Calculated properties

crystal	space group	case	theory	remark	result	experiment
CaMgO2	Fd-3m	-	HSE06@PBE	-	computed band gap 5.89 eV	-
Mg4SSeTe2	Pm	-	SevenNet-0 (machine-learned potential)	-	bulk modulus 40 GPa	-
FeCo2Pd5	Pm	-	MACE-MPA-0 (machine-learned potential)	-	volume 14.1 Å³ per atom	-
SnGeSi2O8	Pmmm	-	DFT-LDA	-	hole mass (harmonic mean over directions) 1.413 m_e	-
CoNiGeSi	Pm	-	DFT (PBEsol)	-	volume 12.3 Å³ per atom	-
HfZr3O8	P-4m2	+3.6% uniaxial strain parallel to [001]	DFT (PBE)	-	mean electron effective mass 0.99 electron masses	-
B20 CoSi	-	-	hybrid DFT (HSE06)	-	computed band gap 0.00 eV	-
WMoTe4	-	2D sheet	PW91	-	electron affinity 3.80 eV	-
D03 Mg3La	-	-	DFT (PBE)	-	formation energy -0.14 eV per atom	formation enthalpy = -53.6 kJ/mol
AuCuSn8	C222	under biaxial strain of +0.5% in the (001) plane	DFT (PBE)	doubtful	mean in-plane stress, positive in tension 0.426 GPa	-
WO3	Pm-3m	-	HSE06@PBE	-	computed band gap 2.15 eV	WO3 (P21/c): band gap = 2.6 eV (n-type)
LaFe3Si2	P6/mmm	-	DFT (PBEsol)	-	volume 14.4 Å³ per atom	-
NbAsO5	P4/nmm	-	DFT (PBEsol)	-	formation energy -1.99 eV per atom	-
LiSc2Ga2	P4/mbm	under biaxial strain of +2.4% in the (100) plane	DFT (r2SCAN)	-	lattice constant c 4.208 Å; density 3.980 g/cm³; mean distance to the nearest neighbour 2.722 Å; shortest distance from Sc to its first shell of neighbours 2.852 Å; longest distance from Sc to its first shell of neighbours 3.660 Å; strain normal to the (100) plane -2.280 %	-
Na5Cr2F13	C2/m	-	PBE+U	-	net magnetic moment 0.20 μB per atom	-
Cu5Al3	P-6m2	-	EAM (force field)	-	shear modulus (Hill average) 12.82 GPa; Young's modulus (Hill average) 36.95 GPa; elastic constant C11 136.5 GPa; elastic constant C12 125.8 GPa; elastic constant C13 65.64 GPa; elastic constant C33 152.8 GPa	-
Sn5Si3	Cm	-	PET-OMat-S (machine-learned potential)	-	formation energy 0.15 eV per atom	-
Hf2ZrBC2	P3m1	ε = +2% along [0001], all other strain components zero	DFT (PBE)	-	density of states within about 0.2 eV of the Fermi level 0.237 states/eV per atom; energy relative to the unstrained cell 5.468 meV/atom; uniaxial stress, positive in tension 6.595 GPa	-
SiO2	P6222	-	DFT (PBE)	-	computed band gap 5.54 eV	SiO2 (P3121): band gap = 8.6 eV (XPS valence edge plus core-level electron energy loss onset)
ZrSiO4	P-4m2	-	DFT (PBEsol)	-	volume 10.0 Å³ per atom	ZrSiO4 (I41/amd): volume = 10.90 Å³/atom (diffraction)
Cu3Au-type PaIr3	-	under biaxial strain of +2.4% in the (001) plane	DFT (r2SCAN)	without LO-TO splitting	highest zone-center phonon frequency 160 cm⁻¹	-
InAlPSb	Pmm2	constrained to the InGaPSb lattice	DFT (PBEsol)	-	elastic Debye temperature 281.6 K	-
Cr2MoN3	P-3m1	-	SevenNet-0 (machine-learned potential)	-	shear modulus (Hill average) 33.17 GPa; Young's modulus (Hill average) 96.11 GPa; elastic constant C11 338.9 GPa; elastic constant C12 283.9 GPa; elastic constant C13 289.6 GPa; elastic constant C33 452.4 GPa	-
NaMnP2O7	P-1	-	PBE+U	-	formation energy -2.54 eV per atom	-